First-principles data

Calculations on ordered Cd0.2Hg0.8Se in #160 with PBEsol yield a volume of 28.9 Å³/atom.
With HSE06@PBE, we obtain for ordered Sn0.875Ge0.125O in #8 a theoretical smallest direct gap of 2.411 eV.
Calculations on Ga3As2N5 in #119 with PET-OMat-S (machine-learned potential) (remark: without LO-TO splitting) yield a top optical phonon of 571 cm-1.
Calculations on GdNi9As5 in #194 with PBE+U yield a net moment of 0.00 μB/atom.
With rigid-ion Morse (force field), we obtain for Ba2ZrTiO6 in #99 (remark: doubtful) a volume of 13.8 Å³/atom.
Calculations on WSiC2 in #186 (+3% biaxial strain in the (0001) plane) with PBE yield a lowest optical phonon at the zone centre (negative if imaginary) of 53.80 cm⁻¹.
With SCAN, we obtain for VWN2 in #164 a density of states within about 0.2 eV of the Fermi level of 0.485 states/eV per atom and a mean Fermi velocity of 5.070 10⁵ m/s.
With WC, we obtain for SnGeSiN4 in #8 a theoretical band gap of 1.09 eV.
With PBEsol, we obtain for rutile vanadium dioxide (remark: doubtful) a largest spin moment on one atom of 0.794 μB.
With LDA (VWN), we obtain for MgGd2Ge2 in #127 (+1% biaxial strain in the (100) plane) a density of states within about 0.2 eV of the Fermi level of 0.370 states/eV per atom, a spin polarisation near the Fermi level of -10.19 % and a largest spin moment on one atom of 6.960 μB.
With rev-vdW-DF2, we obtain for CuPb3O4 in Fmm2 (remark: doubtful) a mean electron mass of 0.72 m_e.
With rigid-ion Morse (force field), we obtain for lithium scandate in #92 (remark: without LO-TO splitting) a top optical phonon of 804 cm-1.
Calculations on La2ScAlO6 in #148 (+1.6% biaxial strain in the (0001) plane, other dimensions held) with PBE yield a theoretical band gap of 4.22 eV.
With PBE, we obtain for yttrium orthoaluminate in #12 (remark: doubtful) a hole mass (harmonic mean over directions) of 1.367 m_e.
Calculations on ordered In0.5Al0.5Bi in #166 with PBE (remark: doubtful: it includes the strain energy of another functional's geometry) yield an energy of formation of 0.13 eV/atom.
With WC, we obtain for TiPt3Si4 in Pm a density of states within about 0.2 eV of the Fermi level of 0.571 states/eV per atom.
With PBEsol, we obtain for CaTe3 in P4/mmm a volume of 31.7 Å³/atom.
Calculations on LiPtCdGa in #216 with PBEsol yield a mean distance to the nearest neighbour of 2.717 Å, a lattice constant a of 6.275 Å and a mean distance from the Cd site to its 8 nearest neighbours of 2.717 Å.
As measured, unstrained SiSe2 (Ibam) has a volume of 28.25 Å³/atom (diffraction). With SevenNet-0+D3(BJ) (machine-learned potential), we obtain for orthorhombic SiSe2 in Ibam (-0.5% biaxial strain in the (100) plane) (remark: doubtful: it relaxed to a cell whose proportions differ from the given one's by over 8%) a volume of 26.5 Å³/atom.
With PBEsol, we obtain for PbCdTe2 in P3m1 a density of 6.095 g/cm³, a mean distance to the nearest neighbour of 2.871 Å, a lattice constant a of 4.565 Å, a lattice constant c of 8.677 Å and a mean distance from the Te site to its first shell of neighbours of 2.909 Å.
With PBE0@PBE, we obtain for Na4RuIrO6 in C2 (at 4 GPa) a largest spin moment on one atom of 1.510 μB.
In experiments on unstrained NiAl (CsCl structure, Pm-3m), the band gap is 0 eV (metallic, no gap). Calculations on NiAl in R-3m (+4.5% biaxial strain in the (0001) plane, other dimensions held) with PBE yield a theoretical band gap of 0.00 eV.
With PBE+D3(BJ), we obtain for Heusler LiAg2In a density of states within about 0.2 eV of the Fermi level of 0.269 states/eV per atom, a mean Fermi velocity of 12.73 10⁵ m/s, a shear modulus (Hill average) of 20.48 GPa, a Young's modulus (Hill average) of 56.26 GPa, an elastic constant C11 of 82.20 GPa and an elastic constant C12 of 70.44 GPa.
Calculations on ordered TaGe0.5Si1.5 in #38 with r2SCAN (remark: doubtful: it includes the strain energy of another functional's geometry) yield an energy of formation of -0.30 eV/atom.